Computed values

| formula | symmetry | case | theory | result | observed |
|---|---|---|---|---|---|
| LiCa3Ga3 | C2/m | (100) surface | PBEsol | surface energy γ 0.7 J m-2 | - |
| Zr3S | P42/n | - | r2SCAN | average interband ε2 from 800 to 2500 nm 49.5; average C_abs/V of a small sphere in water (λ = 700–1350 nm) 4.2 μm² per μm³; average C_abs/V of a small sphere in water (λ = 400–700 nm) 13.6 μm² per μm³ | - |
| Ni3Si | Pm-3m | - | r2SCAN | modulus of elasticity in shear 117 GPa; Young's modulus of elasticity 303 GPa | Young's modulus 139.3 GPa |
| Mn₂Ir | #65 | - | Meep, on r2SCAN | photomask dense-line image contrast 92.9 %; best focus (BF) difference between two pitches on the photomask 12.8 nm | - |
| Cu₂HgSiTe₃Se | #8 | - | HSE06 | calculated smallest valence-to-conduction band separation at the same k-point 0.81 eV | - |
| FePt₂ | #139 | (103) facet | r2SCAN | work function 5.2 eV | - |
| chalcopyrite ZnSiAs₂ | - | - | Boltzmann equation in r2SCAN | relative coherence contribution to the lattice thermal conductivity at room temperature (BTE, r2SCAN) 1.00 %; lattice thermal conductivity anisotropy ratio κ_max/κ_min at room temperature (BTE, r2SCAN) 1.08; smallest principal value of the lattice thermal conductivity tensor at room temperature from the Boltzmann transport equation with r²SCAN 20.80 W/(m K); r2SCAN BTE mode-averaged phonon linewidth normalized by frequency at room temperature 0.50 %; r2SCAN direction-averaged lattice thermal conductivity κL at room temperature 22.0 W/(m K) | thermal conductivity 14 W/(m K) (298 K) |
| Mg3Ti2O7 | Cmc21 | - | HSE06 | net magnetic moment μ 0.0 μB/atom | - |
| Ti₁₀Sn₃Sb₃ | #189 | (0001) facet | PBEsol | surface energy γ 1.5 J m-2 | - |
| Nd₅AsS₅ | #12 | - | isotropic Eliashberg theory in r2SCAN | Tc (iso. Eliashberg, r2SCAN, incl. any SOC correction) 0.0 K | - |
| 2H-MoSe₂ | - | - | r2SCAN+rVV10 | κph,a (300 K, r2SCAN BTE) 49.07 W/(m K); component of the lattice thermal conductivity tensor along b at room temperature (DFT-r2SCAN, BTE) 49.07 W/(m K); c-axis lattice thermal conductivity at room temperature from the Boltzmann transport equation with r2SCAN 1.64 W/(m K); MFP below which phonons contribute 50% of κ_lat at room temperature (r²SCAN, BTE) 124.4 nm; average lattice thermal conductivity κL at room temperature without isotope scattering (Boltzmann transport equation, r2SCAN) 36.04 W/(m K); four-phonon (4ph) share of scattering among the phonons responsible for heat transport at room temperature from the Peierls–Boltzmann equation in r2SCAN 2.3 % | thermal conductivity 30 W/(m K) (in the basal plane, 295 K, frequency-domain magneto-optical Kerr effect), thermal conductivity 2.5 W/(m K) (along c, 295 K, time-domain thermoreflectance) |
| CaTa₂O₆ | #60 | (211) facet | r2SCAN | surface energy γ 1.1 J m-2 | - |
| K₃AuTe | #63 | - | Boltzmann equation in the hybrid HSE06 | mode-averaged relative phonon linewidth ⟨Γ/ω⟩ (HSE06 + BTE, 300 K) 7.78 % | - |
| LaSbS₃ | #14 | - | HSE06+D3 | net magnetic moment μ 0.0 μB/atom | - |
| PtVO₄ | #65 | - | r2SCAN+U | calculated E_gap 0.1 eV | - |
| Pr₂Pd₁₂As₇ | #147 | - | Meep, on r2SCAN | extinction ratio of the wire-grid polariser at a wavelength of 193 nm 22.9 dB; 193 nm transmittance as a wire-grid polarizer 28 % | - |
| TiNb2C2 | C2/c | - | r2SCAN | ρ_calc 6.64 g/cm³; decomposition energy (negative if stable) 52 meV atom⁻¹; atomization energy per atom 7.24 eV per atom; DOS at the Fermi level 0.66 per eV per atom | - |
| Th₅Ge₄As | #71 | - | Eliashberg theory (on r2SCAN's linear response, with PBEsol's spin-orbit correction) | γ (r2SCAN, with SOC correction if any) 12.35 mJ/(mol K²); Tc (anisotropic Eliashberg, r2SCAN, any SOC correction included) 0.0 K; EPC constant λ 0.25; isotropic Eliashberg Tc 0.0 K; product λ⟨ω²⟩ of EPC constant and mean square phonon frequency in r2SCAN, with any SOC correction 72 meV²; α²F-weighted log-average phonon energy from r2SCAN, including any correction for SOC 15.1 meV | - |
| V₄W₃Al | #47 | - | r2SCAN | ratio of the two largest principal plasma energies (smaller/larger) 0.74; solar absorptance αs (flat surface) 37 %; T_vis (daylight, 10 nm thick film) 18 %; plasmonic quality factor −ε1/ε2 at 633 nm 0.15; optical reflectivity at a wavelength of 633 nm 60 %; difference in reflectivity between polarization directions at a wavelength of 633 nm 4 points | - |
| MgCrF6 | R-3 | - | r2SCAN+U | volume per atom 12 A^3/atom | volume 12.29 Å³/atom (diffraction) |
| YPd₂Al₃ | #191 | (112̄1) facet | r2SCAN | work function 4.2 eV | - |
| BaZr₄S₈ | #166 | (011̄5) facet | r2SCAN | surface energy γ 0.4 J m-2 | - |
| MgPt8 | I4/mmm | (110) surface | r2SCAN | work function 5.5 eV | - |
| Zr₂Al₃ | #43 | - | r2SCAN | volume per atom 19 A^3/atom | - |